Ag1 Ti1 (No. 123)
functional: EAM (force field)
volume: 18 Å³/atom
experiment: volume = 17.17 Å³/atom (diffraction)

Co1 In1 Ni1 Sb1 (No. 51), +3% biaxial strain in the (100) plane
functional: DFT-PBEsol
volume: 17 Å³/atom

ZrNiGe4 (P4/mmm), +1% biaxial strain in the (001) plane
functional: DFT-PBEsol
volume: 18 Å³/atom

double perovskite barium yttrium niobate, +2.4% biaxial strain in the (001) plane
functional: TPSS
remark: doubtful
electron effective mass: 0.72 m_e

alpha-tellurium(IV) oxide, -2% uniaxial strain along [001]
functional: DFT-PBEsol
calculated smallest direct gap: 2.836 eV
experiment: unstrained TeO2 (alpha-TeO2 (paratellurite), P41212): smallest direct gap = 3.79 eV (powder, diffuse reflectance spectroscopy)

tetragonal scheelite bismuth orthovanadate, -1% uniaxial strain along [001]
functional: DFT-r2SCAN
electron effective mass: 1.13 m_e

Ni7 V1 (No. 139)
functional: SevenNet-l3i5 (machine-learned potential)
formation energy: -0.1 eV/atom

Ga2 Hg1 S1 Se3 (No. 1)
functional: DFT-PBEsol
electron effective mass: 0.12 m_e

BaNa4Y4 (I4/mmm)
functional: DFT-PBEsol
density: 3.148 g/cm³
mean distance to the nearest neighbour: 3.397 Å
lattice constant a: 10.52 Å
lattice constant c: 5.580 Å
mean distance from the Na site to its 12 nearest neighbours: 3.623 Å

Pt2 S2 Se4 Ti1 (No. 156), at 0.5 GPa
functional: r2SCAN+D3(BJ)-ATM
calculated band gap: 0.0 eV

Bi1 Cl6 In1 Rb2 (No. 146)
functional: DD-r2SCANH
calculated band gap: 4.0 eV

Hf2 Pb3 S7 (No. 139)
functional: DFT-r2SCAN
formation energy: -1.1 eV/atom

Ge1 Hf2 Pt1 (No. 11), on the lattice of Hf2CoGe
functional: DFT-PBEsol
density of states within about 0.2 eV of the Fermi level: 0.607 states/eV per atom

ε-Bi2O3 (Pccn), +1% uniaxial strain along [100]
functional: evGW0@PBEsol
calculated smallest direct gap: 3.196 eV
median energy of the optical transitions: 6.984 eV
experiment: unstrained Bi2O3 (β, tetragonal, P-421c): band gap = 2.58 eV

Au1 V1 (No. 123), -3% uniaxial strain along [001]
functional: DFT-r2SCAN
remark: doubtful
mean transverse strain: 1.580 %

B2 Pt3 (No. 74)
functional: PET-OMat-S (machine-learned potential)
formation energy: -0.1 eV/atom

Hg4 Mg1 S3 Te2 (No. 160)
functional: DFT-r2SCAN
volume: 29 Å³/atom

alpha-strontium metasilicate
functional: DFT-r2SCAN
calculated smallest direct gap: 5.357 eV

carbon disulphide (No. 64), at 1 GPa
functional: r2SCAN+D3(BJ)
remark: without LO-TO splitting
highest zone-center phonon: 1576 cm-1
experiment: CS2 (Cmce) at ambient pressure: highest zone-centre phonon = 1530 cm⁻¹ (ATR infrared)

V2Nb2S5Se3 (Pm), spins alternating (001) planes
functional: SOGGA11
remark: doubtful: it includes the strain energy of another functional's geometry
energy relative to the ferromagnetic start: -1.61 meV per V atom

Pd3 Pt3 V2 (No. 69)
functional: r2SCAN+rVV10
calculated band gap: 0.0 eV

At1 I3 Si1 (No. 31)
functional: rev-vdW-DF2
volume: 43 Å³/atom

Nb1 Ni1 Si3 (No. 65)
functional: DFT-PBEsol
density of states within about 0.2 eV of the Fermi level: 0.500 states/eV per atom

O8 Pt3 (No. 148), +2% biaxial strain in the (0001) plane
functional: TM
volume: 11 Å³/atom